Computed values

1. C15 RbBi2: revPBE lattice constant a 9.831 Å; vs experiment: a = 9.609 Å (C15)
2. cubic CaZrO3: B3LYP lattice constant a 4.132 Å; vs experiment: a = 4.02 Å (diffraction)
3. bcc Ba: revPBE+D3 elastic constant C33 11.9 GPa, elastic constant C44 10.8 GPa, elastic constant C66 10.8 GPa; vs experiment: C44 9.5 GPa (300 K, inelastic neutron scattering)
4. AgTe (space group Pnma): HSE06+D3 formation energy -0.1 eV/atom
5. Tl2S (space group R3): RPBE formation energy -0.4 eV/atom; vs experiment: Tl2S (anti-CdI2 type): formation enthalpy -97 kJ/mol
6. EuGa2Se4 (space group Fddd): PBE+D3 lattice constant a 12.758 Å, lattice constant b 21.100 Å, lattice constant c 21.255 Å; vs experiment: a = 12.736, b = 21.336, c = 21.579 Å (diffraction, on the paper's own axes)
7. C15 HoPt2: hybrid DFT (HSE06) formation energy -1.2 eV/atom
8. tetragonal Pb3O4: vdW-DF-cx formation energy -1.1 eV/atom; vs experiment: formation enthalpy -718 kJ/mol (298 K)